First-principles data

1. CeNiC2 in No. 38: revTPSS lattice constant a 3.778 Å, lattice constant b 4.506 Å, lattice constant c 5.995 Å [experiment: a = 3.876, b = 4.548, c = 6.161 Å (orthorhombic CeNiC2 type, 300 K, neutron powder diffraction, on the paper's own axes)]
2. orthorhombic perovskite TmFeO3: RPBE lattice constant a 5.643 Å, lattice constant b 7.722 Å, lattice constant c 5.272 Å [experiment: a = 5.576, b = 7.584, c = 5.251 Å (diffraction, on the paper's own axes)]
3. NaSi3BO8 in P-1: vdW-DF3-opt2 lattice constant a 6.838 Å, lattice constant b 7.195 Å, lattice constant c 7.463 Å, cell angle α 115.65 degrees, cell angle β 100.64 degrees, cell angle γ 106.88 degrees [experiment: a = 7.839, b = 12.373, c = 6.807 Å (triclinic feldspar, B ordered in T1o, single crystal, 300 K, C-1 setting, single-crystal X-ray diffraction, on the paper's own axes)]
4. CrB-type ZrPt: vdW-DF2 lattice constant a 3.574 Å, lattice constant b 10.671 Å, lattice constant c 4.379 Å
5. zinc-blende GaAs in F-43m: GGA-PBEsol lattice constant a 5.661 Å [experiment: a = 5.653 Å (zincblende, table headed low temperature)]
6. Cs2AgVS4 in No. 70: rev-vdW-DF2 lattice constant a 5.801 Å, lattice constant b 13.948 Å, lattice constant c 23.984 Å [experiment: a = 5.846, b = 13.943, c = 24.241 Å (diffraction, on the paper's own axes)]
7. 1T-VSe2 in No. 164: AM05 (remark: it relaxed far from the starting structure) lattice constant a 3.263 Å, lattice constant c 7.388 Å [experiment: a = 3.36, c = 6.09 Å (1T)]
8. half-Heusler LiCdP in F-43m: r²SCAN+rVV10 lattice constant a 6.068 Å [experiment: a = 6.096 Å (MgAgAs type)]
9. Lu5Ge3 in P63/mcm: PBE0 lattice constant a 8.292 Å, lattice constant c 6.226 Å [experiment: a = 8.24, c = 6.17 Å (hexagonal)]
10. KVO3 in Pbcm: r²SCAN0 lattice constant a 5.180 Å, lattice constant b 10.647 Å, lattice constant c 5.619 Å [experiment: a = 5.176, b = 10.794, c = 5.68 Å (diffraction, on the paper's own axes)]
11. η-TiNi3 in P63/mmc: r²SCAN+rVV10 lattice constant a 5.037 Å, lattice constant c 8.211 Å [experiment: a = 5.11, c = 8.32 Å (DO24)]
12. RbInS2 in No. 15: r²SCANh lattice constant a 11.159 Å, lattice constant b 11.159 Å, lattice constant c 15.684 Å, cell angle β 100.30 degrees [experiment: a = 11.065, b = 11.064, c = 15.58 Å (single crystal, 153 K, single-crystal X-ray diffraction, on the paper's own axes)]